1. HoPt [Pnma]: anisotropic Eliashberg theory in r²SCAN anisotropic Migdal–Eliashberg critical temperature T_c calculated with r²SCAN 0.0 K
2. TiVAl2(110) surface [P4/mmm]: r²SCAN surface energy per unit area 1.78 J/m^2
3. Sc2O2S [P-3m1]: an optimally tuned hybrid (PBE-based) offset of the lowest direct gap above the band gap, calculated with the optimally tuned hybrid 0.71 eV, optimally tuned α_SR 29.8 %, WF spread Ω for the orbital used to tune the hybrid 2.12 Å²
4. Ti2InC MAX phase: GGA-PBEsol phonon-limited resistivity along the most conductive direction at 300 K 8.35 micro-ohm cm, resistivity anisotropy ρ_max/ρ_min 4.71, phonon contribution to the electrical resistivity at 77 K (Ziman formula) 1.01 micro-ohm cm, temperature coefficient of the phonon-limited resistivity at 300 K 0.430 % per K, Drude transport lifetime τ_tr at T = 300 K 34.3 fs, unscreened plasma energy ħω_p calculated with the PBEsol functional 3.55 eV
5. Y4Ir3Ge [Pmm2]: r²SCAN E_form -0.88 eV per atom
6. Mg4MnTe5 [I-4]: r²SCAN+rVV10 d_33,max 4.15 pC/N, maximum longitudinal piezoelectric constant e_33 0.15 C m⁻², maximum effective transverse piezoelectric coefficient e31,f 0.14 C m⁻², d_h 0.0 pC/N, maximum shear-mode piezoelectric charge coefficient 7.2 pC/N
7. CuSbS3 [P21/c], temperature: 300: r²SCAN+rVV10 lattice thermal conductivity along the most conductive direction at 300 K (BTE, r2SCAN) 1.14 W/m·K, direction-averaged phonon thermal conductivity of the isotopically pure crystal at 300 K from the Boltzmann transport equation with r2SCAN 1.00 W/m·K, four-phonon scattering fraction for heat-carrying modes at 300 K from the Boltzmann transport equation with r2SCAN 11.7 %, MFP below which phonons contribute 50% of κ_lat at 300 K (r²SCAN, BTE) 21.6 nm, aa component of the lattice thermal conductivity tensor at 300 K (BTE with r2SCAN force constants) 1.13 W/m·K, κ_lat,b (300 K, BTE, r2SCAN) 0.89 W/m·K
8. Rh4Cu [R-3m], (01-15) surface: r²SCAN surface energy per unit area 2.13 J/m^2
9. Ra2Sn [Pnma]: r²SCAN aa component of the lattice thermal conductivity tensor at 300 K (BTE with r2SCAN force constants) 0.56 W/m·K, κ_lat,b (300 K, BTE, r2SCAN) 0.63 W/m·K, lattice thermal conductivity along the c axis at 300 K (BTE, r2SCAN) 0.65 W/m·K, MFP below which phonons contribute 50% of κ_lat at 300 K (r²SCAN, BTE) 15.4 nm, direction-averaged phonon thermal conductivity of the isotopically pure crystal at 300 K from the Boltzmann transport equation with r2SCAN 0.61 W/m·K, four-phonon scattering fraction for heat-carrying modes at 300 K from the Boltzmann transport equation with r2SCAN 10.0 %
10. chalcopyrite LiGaTe2: Boltzmann equation in r²SCAN coherence fraction κ_C/(κ_P + κ_C) at 300 K from r2SCAN BTE calculations 1.30 %, anisotropy factor κ_lat(max)/κ_lat(min) at T = 300 K from the BTE with the r2SCAN meta-GGA 1.41, κ_lat along the lowest-conductivity axis (T = 300 K, BTE, r²SCAN) 5.75 W/m·K, ⟨Γ/ω⟩ (phonon BTE, r2SCAN, 300 K) 1.07 %, Tr(κ_L)/3 at 300 K from DFT (r2SCAN) and the Boltzmann transport equation 6.54 W/m·K
11. CaLaGa3S7 [Cmm2], element: S: the Bethe-Salpeter equation for an X-ray absorption spectrum (on r²SCAN's bands) (remark: at one of S's 6 sites) BSE absorption cross-section at the first S K-edge peak 0.21 Mb
12. CdGaAsS [R3m]: PBEsol, with HSE06's band energies relative contribution of acoustic modes to the resistivity of holes, to the nearest 5% 0.00 %, τ_m (holes) 60 fs, hole mobility parallel to the c axis of a uniaxial crystal 59 cm²/Vs, μ_p along the axis of maximum hole mobility, from full matrix elements 450 cm²/Vs, valence-band DOS mass m*_DOS based on HSE06 band energies 0.37 m₀, p-type weighted mobility μ_p(m_d*/m_0)^(3/2) 73 cm²/Vs
13. VSbO5 [Cc]: r²SCANh (remark: without LO-TO splitting) top zone-centre optical mode 1104 cm^-1
14. CaCu(SeO3)2 [C2/c]: r²SCAN+U mean free path at which the normalized cumulative κ_ph reaches 0.5 at 300 K in r²SCAN+U BTE calculations 14.1 nm, Γ_4ph/Γ_total of heat-carrying phonons at 300 K (r2SCAN+U, BTE) 7.9 %
15. Y5CuS4 [I4/m]: HSE average volume per atom 21.4 Å^3/atom
16. Lu3Al [P63/mmc], (10-10) surface: r²SCAN workfunction 3.65 eV
17. D019 YAl3 [P63/mmc]: G0W0 from r²SCAN inelastic lifetime τ of 2 eV electrons in the G0W0 approximation 15.8 fs, G0W0 electron inelastic mean free path at 2 eV 8.8 nm, G0W0 electron inelastic mean free path at 5 eV 1.2 nm, quasihole lifetime at 2 eV from one-shot GW 8.5 fs, inelastic mean free path (IMFP) of 2 eV holes from G₀W₀ 5.0 nm
18. SrScO(BO3) [Pnma]: HSE computed band-gap energy 5.94 eV
19. Ba2HgS3 [Pnma]: MPB, on r²SCAN+rVV10 with the gap of HSE06 min. wavelength for anomalous dispersion (negative β_2) in a waveguide 868 nm
20. NaTa2Se4 [Imm2]: G0W0 from r²SCAN inelastic lifetime τ of 2 eV electrons in the G0W0 approximation 7.0 fs, G0W0 electron inelastic mean free path at 2 eV 2.4 nm, G0W0 electron inelastic mean free path at 5 eV 0.8 nm, quasihole lifetime at 2 eV from one-shot GW 5.0 fs, inelastic mean free path (IMFP) of 2 eV holes from G₀W₀ 1.43 nm
21. γ-CuBr [F-43m]: r²SCAN+rVV10 E_form -0.30 eV per atom; vs lab value: formation enthalpy = -104.6 kJ/mol (298 K)
22. Cu2Al2Te3Se [C2], temperature: 300, mass of: Te, mass: 95.2: Boltzmann equation in r²SCAN, with Te's mass set to 95.2 average lattice thermal conductivity at 300 K (BTE, r2SCAN) with the atomic mass of one element changed 7.02 W/m·K, maximum directional κ_L at 300 K from the r2SCAN phonon Boltzmann transport equation with one element's mass modified 7.49 W/m·K, r2SCAN BTE phonon thermal conductivity κ_ph in the direction of poorest heat conduction at 300 K, with one element assigned a different mass 6.44 W/m·K, r2SCAN-BTE phonon thermal conductivity anisotropy factor (highest/lowest direction) at 300 K after changing the atomic mass of one element 1.16, r2SCAN BTE isotope-pure κ_ph at T = 300 K, averaged over directions, with one element assigned a different mass 7.10 W/m·K, r²SCAN BTE mode-averaged phonon linewidth normalized by frequency at 300 K with mass substitution on one element 1.32 %
23. Fe3Co2(0001) surface [R-3m]: r²SCAN surface energy per unit area 2.62 J/m^2
24. BaSr2O3 [P-3m1]: Boltzmann equation in r²SCAN coherence fraction κ_C/(κ_P + κ_C) at 300 K from r2SCAN BTE calculations 6.24 %, anisotropy factor κ_lat(max)/κ_lat(min) at T = 300 K from the BTE with the r2SCAN meta-GGA 1.02, κ_lat along the lowest-conductivity axis (T = 300 K, BTE, r²SCAN) 4.15 W/m·K, ⟨Γ/ω⟩ (phonon BTE, r2SCAN, 300 K) 3.81 %, Tr(κ_L)/3 at 300 K from DFT (r2SCAN) and the Boltzmann transport equation 4.20 W/m·K, average lattice thermal conductivity at 300 K for a grain size of 20 nm (r2SCAN) 2.23 W/m·K
25. Fe2WO6 [Pbcn]: r²SCAN+U maximum local moment m_max 3.80 μB, magnetization 0.00 T, energetic preference for ferromagnetism over the lowest-lying alternative ordering -223 meV per magnetic atom
26. RuTe2 [Pa-3]: r²SCAN average volume per atom 22.2 Å^3/atom; vs lab value: volume = 21.75 Å³/atom (diffraction)
27. TeO3 [R-3c]: AMSET (on r²SCAN's bands) electron mobility in the photodiode 64.4 cm²/Vs, μ_p in the photodiode 5.8 cm²/Vs
28. ZnF2 [Pbcn]: derived from first-order quasi-harmonic phonons in HSE06 (with r²SCAN's k-mesh correction) mean linear CTE mismatch with 17 × 10⁻⁶/K at 300 K (HSE06) 5.53 10⁻⁶/K
29. Bi4CdSe7 [P21/m]: r²SCAN+rVV10 average volume per atom 28.0 Å^3/atom
30. Pd4Zn9 [I-42m]: r²SCAN plasma frequency anisotropy ω_p,mid/ω_p,max along the principal axes 0.99, solar absorptivity of a planar surface 30 %, luminous transmittance in daylight (10 nm film) 32 %, Q_LSP (−ε′/ε″) at 532 nm 0.299, optical reflectance for 532 nm light 54 %, variation of reflectance R with polarisation at 532 nm 4 points
31. KBiO2 [C2/c], temperature: 300, grain: 20, mass of: K, mass: 133.0: Boltzmann equation in r²SCAN, with K's mass set to 133 share of κ_lat due to interband phonon tunnelling at 300 K (r2SCAN, Boltzmann equation, mass substitution on one element) 6.43 %, r2SCAN BTE 4ph share of heat-carrying phonon scattering at T = 300 K with mass substitution on one element 12.2 %, phonon MFP at 50% κ_L accumulation at 300 K from the r2SCAN BTE with the atomic mass of one element modified 24.9 nm, a-axis lattice thermal conductivity κ_lat at 300 K with mass substitution on one element (r2SCAN, phonon BTE) 2.32 W/m·K, b-axis lattice thermal conductivity at 300 K (BTE, r2SCAN) with the atomic mass of one element changed 1.21 W/m·K, κ_L along c at 300 K (r2SCAN BTE, mass of one atomic species changed) 2.40 W/m·K
32. CuNiMnO4 [Imma]: r²SCAN+U average volume per atom 10.1 Å^3/atom